Simulation summary

Within r²SCAN+D3(BJ), C2HCl5 in Pnma (at p = 1 GPa) is found to have a reciprocal of the direction-averaged inverse hole effective mass of 2.941 m_e.
Al3Ga3Sb4As2 in P3m1 was studied in GGA-PBEsol, where its Hill shear modulus equals 31.27 GPa, its Hill-averaged Young's modulus equals 79.26 GPa, its elastic modulus C11 equals 102.8 GPa, its elastic modulus C12 equals 37.31 GPa, its elastic modulus C13 equals 29.48 GPa and its elastic modulus C33 equals 113.2 GPa.
Within r²SCAN, CaSb2RuO6 in R3 (uniaxial strain ε = -4.5% along [0001]) is found to have a D(E) averaged from about 0.2 eV below to about 0.2 eV above E_F of 0.226 states/eV per atom, a spin polarisation in the vicinity of the Fermi level of -99.87 % and a largest local magnetic moment (spin contribution) of 1.406 μ_B.
Within PET-OMat-S (machine-learned potential), Au3Ge in I4/mmm is found to have a V/N of 18.1 A^3/atom.
CsBaI3 in Cmcm was studied in r²SCAN, where its formation energy equals -2.10 eV per atom.
Within HSE06, PbMn2Cl6 in P-31m (uniaxial strain ε = +2% along [0001]) is found to have a largest local magnetic moment (spin contribution) of 4.555 μ_B.
Within GGA-PBEsol, HfZr in P-6m2 ((0001) biaxial strain, ε_∥ = +3%, ε_⊥ = 0) (remark: without LO-TO splitting) is found to have a highest optical phonon frequency at Γ of 121 cm⁻¹.
ZrTe3 (zirconium tritelluride) in P4/mmm was studied in HSE06 (remark: doubtful), where its D(E) averaged from about 0.2 eV below to about 0.2 eV above E_F equals 0.759 states/eV per atom and its ⟨v_F⟩ equals 5.980 10⁵ m/s.
Within GGA-PBEsol, FePt6Pd in P4/mmm is found to have a formation energy of -0.13 eV per atom.
Hf2TiCr3C2 in P3m1 was studied in GGA-PBEsol, where its V/N equals 12.9 A^3/atom.
GaSc7N8 in R-3m was studied in SevenNet-0 (machine-learned potential), where its incompressibility equals 188 GPa.
Within r²SCAN, YScZnIn in P42/mmc is found to have a D(E) averaged from about 0.4 eV below to about 0.4 eV above E_F of 0.628 states/eV per atom and a ΔE vs. F-43m order of 18.57 meV/atom.
Hg2SO4 (mercurous sulfate) in P2/c (+1.2% isotropic strain within the (001) plane) was studied in LDA, where its computed smallest direct gap equals 2.345 eV.
TiFe2Si3 in Cmmm was studied in MS-B86bl, where its formation energy equals -0.20 eV per atom.
MgSn2CdTe4 in P2/m was studied in WC, where its formation energy equals -0.42 eV per atom.
Within HSE06, KNa2YCl6 in R3 (+1.5% isotropic strain within the (0001) plane) is found to have a V/N of 29.3 A^3/atom.
Within BEEF-vdW, Pd8Ga6SnGe in R3 is found to have a D(E) averaged from about 0.4 eV below to about 0.4 eV above E_F of 0.239 states/eV per atom.
Within r²SCAN, SiO2 (silica) in I41/amd is found to have a frequency of the lowest Γ-point optical mode (negative values denote imaginary frequencies) of -30.33 cm⁻¹, an average high-frequency dielectric constant of 1.819, a directionally averaged long-wavelength refractive index of 1.349 and a n_e − n_o of -0.002. Experimentally, SiO2 (amorphous) has an electronic permittivity of 2.098 (extrapolated from visible refractive index, refractive index dispersion). Experimentally, SiO2 (quartz, P3121) has a refractive index of 1.553 (at 589.3 nm, 293 K) and a size of the birefringence of 0.009 (approximate value).
CaCuO2 in Cmmm was studied in r²SCAN, where its D(E) averaged from about 0.2 eV below to about 0.2 eV above E_F equals 0.273 states/eV per atom.
NbAl2 in P6422 (fixed WAl2 cell) was studied in optB86b-vdW, where its D(E) averaged from about 0.2 eV below to about 0.2 eV above E_F equals 0.815 states/eV per atom.
Within r²SCAN, HfPd4Al3 in R-3m (-1% biaxial strain in the (0001) plane) is found to have a D(E) averaged from about 0.2 eV below to about 0.2 eV above E_F of 0.460 states/eV per atom, a strain energy of 2.023 meV/atom and an average in-plane normal stress (+ tensile, − compressive) of -2.134 GPa.
Within PET-OMat-S (machine-learned potential), CoAu3Ni3 in Imm2 is found to have a Hill shear modulus of 38.40 GPa, a Hill-averaged Young's modulus of 106.5 GPa, a Poisson's ratio ν_H in the Hill approximation of 0.387, an aggregate compressional wave velocity V_P of 3.857 km s⁻¹, an aggregate shear-wave velocity V_S of 1.654 km s⁻¹ and an elastic-constant Debye temperature T_D of 231.1 K.
Within OFR2, HfTa4N4 in I4/m is found to have a D(E) averaged from about 0.2 eV below to about 0.2 eV above E_F of 0.414 states/eV per atom.
Within PBEsol+SOC, Pt10NiPd in P2/m is found to have a D(E) averaged from about 0.4 eV below to about 0.4 eV above E_F of 1.224 states/eV per atom, a largest local magnetic moment (spin contribution) of 0.427 μ_B and a maximum absolute local orbital moment of 0.011 μ_B.
Ti4VAl3 in I4/mmm (fixed Ti4VGa3 cell) was studied in r²SCAN, where its incompressibility equals 144 GPa.
Within r²SCAN, Ba3SrNb2O9 in P63/mmc (+2% isotropic strain within the (0001) plane) is found to have a lattice parameter a of 6.142 Å, a cell parameter along the c axis of 15.62 Å, a theoretical density of 5.399 g cm⁻³, a mean nearest-neighbor separation of 2.168 Å, a minimum first-shell coordination distance d_min of Nb of 1.881 Å and a maximum first-shell bond length around niobium of 1.881 Å. Experiment gives unstrained Ba3SrNb2O9 (P63/mmc) a = 6.064, c = 15.38 Å (diffraction).
Within TPSS, B2 NiTi in Pm-3m (at 8 GPa) is found to have an optical reflectance for 589 nm light of 32.06 %, a refractive index at 589 nm of 2.904, an optical constant k at λ = 589 nm of 1.363, a refractive index at 193 nm of 0.746 and an optical constant k at λ = 193 nm of 2.110.
Within GGA-PBEsol, TaNb3P8 in P1 (+3.6% isotropic strain within the (001) plane) is found to have a strain energy of 37.28 meV/atom and an average in-plane normal stress (+ tensile, − compressive) of 9.840 GPa.
Cr3MnSe8 in R-3m (-4.5% biaxial strain in the (0001) plane) was studied in rev-vdW-DF2, where its net magnetization equals 0.78 Bohr magnetons per atom.
KGaPbS4 in I-4 was studied in GGA-PBEsol, where its computed band gap equals 1.78 eV.
Within HSE06, Ga3N2P in Cmc21 is found to have a V/N of 13.9 A^3/atom.
CO2 (carbon dioxide) in R-3c was studied in r²SCAN+rVV10 (remark: doubtful), where its lattice parameter a equals 9.672 Å and its cell parameter along the c axis equals 11.96 Å.